{"compound": "ScBiO4", "space_group": "Cmmm", "method": "MACE-MPA-0 (machine-learned potential)", "enthalpy of formation [eV per atom]": -2.11}
{"compound": "Ag4Pb", "space_group": "C2/m", "method": "DFT (r2SCAN)", "remark": "doubtful: the cells may differ in a second way, such as a distortion that only some of them made, so their differences needn't come from the stated change", "calculated density [g/cm^3]": 10.81, "mean nearest-neighbour distance [Å]": 2.889, "Pb-site bond length averaged over the 12 nearest neighbours [Å]": 3.141}
{"compound": "cubic boron arsenide", "method": "GFN1-xTB (tight binding)", "mean atomic volume [Å3/atom]": 13.1, "experiment": "volume 13.63 Å³/atom (diffraction)"}
{"compound": "zircon-type yttrium orthovanadate", "system": "ε_biax = -1% in the (100) plane", "method": "PET-OMat-S (machine-learned potential)", "mean atomic volume [Å3/atom]": 13.6, "experiment": "unstrained YVO4 (I41/amd): volume 13.28 Å³/atom (diffraction)"}
{"compound": "CsKInBi", "space_group": "R3m", "system": "under 0.5 GPa pressure", "method": "DFT (r2SCAN)", "mean atomic volume [Å3/atom]": 42.6}
{"compound": "CsCrTe2", "space_group": "R3m", "system": "under 1 GPa pressure", "method": "hybrid DFT (HSE06)", "maximum site-projected spin moment [Bohr magnetons]": 3.332}
{"compound": "Mn3Sn", "space_group": "Fm-3m", "method": "r²SCAN+rVV10", "remark": "not the ground state", "net magnetic moment μ [μB per atom]": 2.74}
{"compound": "SrSnS2", "space_group": "Pmc21", "method": "DFT (PBEsol)", "Debye temperature from elastic constants [K]": 240.0}
{"compound": "UCuP2", "space_group": "I4/mmm", "method": "PBEsol+SOC", "remark": "doubtful", "electronic density of states near the Fermi level (within about 0.2 eV) [states/eV per atom]": 1.366, "maximum site-projected spin moment [Bohr magnetons]": 1.060, "maximum absolute local orbital moment [Bohr magnetons]": 1.223}
{"compound": "CdGa4Sb4Se", "space_group": "R3m", "method": "GW (G₀W₀@r²SCAN)", "calculated electronic band gap [eV]": 0.96}
{"compound": "C13H9NSe", "space_group": "P212121", "system": "under 4 GPa pressure", "method": "rVV10", "remark": "without LO-TO splitting", "top zone-centre optical mode [cm^-1]": 3180}
{"compound": "MnAu4Mg3", "space_group": "I4/mmm", "method": "DFT (PBEsol)", "electronic density of states near the Fermi level (within about 0.2 eV) [states/eV per atom]": 0.342, "spin polarisation in the vicinity of the Fermi level [%]": -13.62, "maximum site-projected spin moment [Bohr magnetons]": 3.811, "magnetocrystalline anisotropy K per atom (K > 0 for an easy axis) [meV atom⁻¹]": -0.176, "E_MCA/V (easy axis positive) [MJ/m³]": -1.679, "orbital moment m_orb of the most strongly magnetic element [Bohr magnetons]": -0.034}
{"compound": "Hf2GeSiO8", "space_group": "P-4m2", "system": "ε_biax = +0.5% in the (001) plane", "method": "GW (G₀W₀@PBEsol)", "calculated electronic band gap [eV]": 4.93}
{"compound": "SrPb2SnTe3S", "space_group": "Pm", "system": "[100] axis strained uniaxially by +2%", "method": "LAK", "direction-averaged hole mass m_h (harmonic mean) [m_e]": 0.155}
{"compound": "Cd3HgSe2Te2", "space_group": "Amm2", "method": "Stillinger-Weber (force field)", "mean atomic volume [Å3/atom]": 30.8}
{"compound": "Y2HfTaZn12", "space_group": "P-6m2", "method": "DFT-LDA", "remark": "doubtful: it includes the strain energy of another functional's geometry", "enthalpy of formation [eV per atom]": -0.19}
{"compound": "NbWMoS6", "space_group": "P3m1", "system": "+1.5% uniaxial strain along [11-20]", "method": "DFT (r2SCAN)", "electronic density of states near the Fermi level (within about 0.2 eV) [states/eV per atom]": 0.294}
{"compound": "BaMg2LaFe", "space_group": "P4/mmm", "system": "-2% biaxial strain in the (001) plane", "method": "TM", "mean atomic volume [Å3/atom]": 26.7}
{"compound": "SnSbSe", "space_group": "Pnna", "system": "using the SnAsSe cell parameters", "method": "r²SCAN+rVV10", "direction-averaged hole mass m_h (harmonic mean) [m_e]": 0.477}
{"compound": "Fe2Pt5Zn", "space_group": "I4/mmm", "system": "ferromagnetic configuration", "method": "r²SCAN+rVV10", "electronic density of states near the Fermi level (within about 0.4 eV) [states/eV per atom]": 0.638, "spin polarisation in the vicinity of the Fermi level [%]": -21.65, "maximum site-projected spin moment [Bohr magnetons]": 3.301}
{"compound": "CuY2PSe2", "space_group": "I-4m2", "method": "DFT (PBEsol)", "remark": "without LO-TO splitting", "top zone-centre optical mode [cm^-1]": 310}
{"compound": "C6H2Cl2O4", "space_group": "P21/c", "system": "under 3 GPa pressure", "method": "HSE06+D3(BJ)", "m_e* [m_e]": 2.54}
{"compound": "InGaMgO4", "space_group": "R3m", "system": "-0.8% biaxial strain in the (0001) plane", "method": "DFT (r2SCAN)", "m_e* [m_e]": 0.27}
{"compound": "tellurium", "space_group": "P41", "method": "PET-OMAD-S+D3(BJ) (machine-learned potential)", "remark": "doubtful: it relaxed to a cell whose proportions differ from the given one's by over 8%", "mean atomic volume [Å3/atom]": 28.4, "experiment": "Te (P3121): volume 33.99 Å³/atom (diffraction)"}
{"compound": "barium magnesium fluoride", "space_group": "Cmcm", "system": "[010] axis strained uniaxially by +3%", "method": "hybrid DFT (HSE06)", "a-axis length [Å]": 4.159, "unit-cell parameter b [Å]": 14.96, "c-axis lattice parameter [Å]": 5.724, "calculated density [g/cm^3]": 4.432, "mean nearest-neighbour distance [Å]": 2.086, "smallest first-neighbour distance of barium [Å]": 2.610, "experiment": "unstrained BaMgF4 (orthorhombic, Cmc21): density 4.539 g/cm³ (293 K, X-ray density)"}
{"compound": "CaYAu2Ga4", "space_group": "Amm2", "method": "DFT (r2SCAN)", "enthalpy of formation [eV per atom]": -0.69}
{"compound": "L10 titanium aluminide", "system": "[110] axis strained uniaxially by +2.25%", "method": "DFT (r2SCAN)", "electronic density of states near the Fermi level (within about 0.2 eV) [states/eV per atom]": 0.822, "mean Fermi speed [10⁵ m/s]": 3.982, "strain energy E_s [meV atom⁻¹]": 3.443, "applied uniaxial stress (σ > 0 for tension) [GPa]": 3.277}
{"compound": "xenon", "space_group": "Fm-3m", "method": "HSE06+D3", "calculated density [g/cm^3]": 3.034, "mean nearest-neighbour distance [Å]": 4.666, "a-axis length [Å]": 6.599, "Xe-site bond length averaged over the 12 nearest neighbours [Å]": 4.666, "experiment": "a = 6.24 Å (fcc); Xe (solid, Fm-3m): density 3.78 g/cm³ (solid, cryogenic)"}
{"compound": "Sb2Ga3P4As", "space_group": "R3m", "method": "DFT (PBEsol)", "mean atomic volume [Å3/atom]": 23.5}
{"compound": "NdAlSi2", "space_group": "P-3m1", "system": "biaxially strained by +2.4% in the (0001) plane, cell otherwise fixed", "method": "HISS", "electronic density of states near the Fermi level (within about 0.2 eV) [states/eV per atom]": 0.253, "spin polarisation in the vicinity of the Fermi level [%]": 5.41, "maximum site-projected spin moment [Bohr magnetons]": 3.049, "strain energy E_s [meV atom⁻¹]": 14.26, "average in-plane normal stress (+ tensile, − compressive) [GPa]": 4.466}
{"compound": "indium tantalate", "space_group": "Cmcm", "system": "ε_biax = -1.6% in the (001) plane", "method": "DFT (PBEsol)", "calculated direct band gap [eV]": 3.319}
{"compound": "CoNiAl2", "space_group": "Pmma", "system": "ε_biax = +1% in the (010) plane", "method": "EAM (force field)", "strain energy E_s [meV atom⁻¹]": 1.878, "average in-plane normal stress (+ tensile, − compressive) [GPa]": 2.680}